Benchmark for Y3Au3Sb4 (I-43d)

### Volume
| source | value | notes |
|---|---|---|
| r2SCAN meta-GGA | 24.31 Å³/atom | calculated |
| DFT (PBE) | 24.62 Å³/atom | calculated |
| HSE06 hybrid DFT | 24.11 Å³/atom | calculated |
| PET-MAD-S 1.6 (machine-learned potential) | 24.27 Å³/atom | calculated |
| DFT (PBEsol) | 23.51 Å³/atom | calculated |
| r²SCAN+rVV10 | 23.97 Å³/atom | calculated |
| r²SCAN0 | 24 Å³/atom | calculated |
| experiment | 23.66 Å³/atom | diffraction |

### Density
| source | value | notes |
|---|---|---|
| r²SCAN0 | 9.3 g/cm³ | calculated |
| r²SCAN+rVV10 | 9.31 g/cm³ | calculated |
| HSE06 hybrid DFT | 9.26 g/cm³ | calculated |
| DFT (PBE) | 9.07 g/cm³ | calculated |
| r2SCAN meta-GGA | 9.18 g/cm³ | calculated |
| experiment | 9.35 g/cm³ | directly measured density |

### Lattice constant a
| source | value | notes |
|---|---|---|
| r2SCAN meta-GGA | 9.906 Å | calculated |
| experiment | 9.821 Å | Au3Y3Sb4 type |
| experiment | 9.818 Å | X-ray diffraction |